formula	symmetry	system	method	theoretical VBM–CBM gap [eV]	lab value
WTiGe	P-62m	pressurized to 6 GPa	DFT (PBE)	0.00	-
Nb3Ti2CN4	Immm	+2.4% (010) biaxial strain, out-of-plane dimension fixed	DFT (PBEsol)	0.00	-
Al4N3P	P-6m2	-	revPBE+D3(BJ)	0.35	-
TiIrSi	Pnma	+1.2% uniaxial strain along [010]	DFT (PBEsol)	0.00	-
Ge3Si3N8	P-6	-	HSE06@PBE	4.50	-
t-HfO2	-	-	HSE06@PBE	6.45	HfO2 (amorphous): band gap = 5.7 eV (electron energy loss spectroscopy)
Ga5P2As3	I-4m2	-	DFT (PBEsol)	1.10	GaAs0.6P0.4 (alloy, F-43m): band gap = 1.91 eV (300 K)
WMoTe4	-	two-dimensional (2D) nanosheet	optB86b-vdW	1.12	-
B20 CoSi	P213	at 6 GPa	HSE06 hybrid DFT	0.00	-
HgP2	P21/c	on the lattice of ZnP2	r2SCAN meta-GGA	0.81	-
ScInO3	R3c	at the lattice parameters of InAlO3	PBE0	6.00	-
HfP2S6	Fdd2	(001) biaxial strain, ε = -0.5%	HSE06@PBE	3.45	-